Computed values

| Crystal | Symmetry | Case | Functional | Remark | E_vac − E_CBM [eV] | lab value |
|---|---|---|---|---|---|---|
| Sc2In3AlN6 | - | (010) film, about 10 Å thick (on the ordered crystal's own axes) | LDA | - | 3.88 | - |
| 3R-WS2 | R3m | freestanding sheet, 2 layers | LDA | doubtful | 3.74 | - |
| LiCl | - | (10-10)-oriented slab, about 14 Å thick | GGA-PBE | - | 1.70 | - |
| ZnK4P2(11-20) surface | R-3m | 8.4 Å film | HSE06@PBE | - | 2.31 | - |
| rock-salt BaO | Fm-3m | (110) surface, 11.9 Å film | GGA-PBE | - | 1.14 | BaO (Fm-3m): electron affinity 1.3 eV |
| Ga2TeSe | R3m | freestanding sheet, 3 layers | r2SCAN+D3(BJ) | doubtful | 4.82 | - |
| α-GeSe | - | freestanding sheet, 3 layers | GGA-PBE | - | 3.59 | GeSe (Pnma): electron affinity 4.27 eV (ionisation energy less the band gap) |
| CdI2-type MgI2 | P-3m1 | sheet, 1 layer | PBE+D3(BJ) | - | 2.70 | - |
| cubic CdSe(110) surface | F-43m | 8.8 Å film | r²SCAN | - | 4.21 | CdSe (P63mc): electron affinity 4.95 eV (approximate value) |
| TiZrO4(010) surface | P2_12_12 | 5.1 Å film | GGA-PBE | - | 3.80 | - |
| SnGeO4(100) surface | P-42_1m | 9.2 Å film | HSE06@PBE | - | 5.98 | - |
| wulfenite (MoPbO4) | - | (001) slab, 9.0 Å film | GGA-PBEsol | - | 4.46 | - |
| SnSiO4 | Cmmm | (010) surface, 9.7 Å film | GGA-PBEsol | - | 5.66 | - |
| AlIn2P2As(11-20) surface | P3m1 | 4.2 Å film | PBE0@PBE | - | 3.02 | - |
| Al3P2As(010) surface | Imm2 | 5.9 Å film | PBE+D3 | - | 5.16 | - |
| AuScSSe | P3m1 | sheet, 1 layer | rSCAN | doubtful | 4.79 | - |
| vacancy-ordered double perovskite Cs2TeCl6 | Fm-3m | (111) surface, 18.7 Å film | GGA-PBE | - | 3.36 | - |
| Si-I(111) surface | - | 12.6 Å film, hydrogen-capped | HSE06@PBE | - | 3.51 | - |
| AlInCu2O4(11-20) surface | P-3m1 | 7.7 Å film | LDA | - | 4.50 | - |
| Mo2SeTe3 | P2_1/m | freestanding sheet, 1 layer | LDA | doubtful | 4.04 | - |
| InSbSe3 | R3m | freestanding sheet, 1 layer | rVV10 | doubtful | 4.91 | - |
| Cs2PtC2 | P-3m1 | (11-20) surface, 11.5 Å film | LDA | - | 1.40 | - |
| ilmenite-type LiAsO3(11-20) surface | - | 7.2 Å film | revPBE+D3(BJ) | - | 4.80 | - |
| Al2O3(11-20) surface | R-3 | 9.6 Å film | GGA-PBEsol | - | 3.64 | Al2O3 (phase not stated): electron affinity 1.92 eV |
| Sn2Ge2Se5S3 | - | freestanding sheet | PBE+D3+SOC | doubtful | 5.53 | - |
| Si2GeSn | R3m | (11-20) surface, 6.2 Å film, hydrogen-capped | GGA-PBEsol | - | 3.42 | - |
| o-HfO2(100) surface | Pca2_1 | 10.4 Å film | r²SCAN | doubtful: the cells may differ in a second way, such as a distortion that only some of them made, so their differences needn't come from the stated change | 2.86 | HfO2 (phase not stated): electron affinity 2.7 eV |
| 4H-SnS2 | - | freestanding sheet, 4 layers | r2SCAN+D3(BJ) | - | 5.36 | SnS2 (P-3m1): electron affinity 4.2 eV |
| CuNaCl2(11-20) surface | P3m1 | 6.1 Å film | r2SCAN+D3(BJ) | - | 2.20 | - |
| GaIn2P3(11-20) surface | P3m1 | 4.1 Å film | optB88-vdW | - | 3.62 | - |
| NaK2Cl3(11-20) surface | P-3m1 | 8.6 Å film | HSE06@PBE | - | 1.39 | - |
| Al3NP2 | P3m1 | (11-20) surface, 7.2 Å film | HSE | - | 3.69 | - |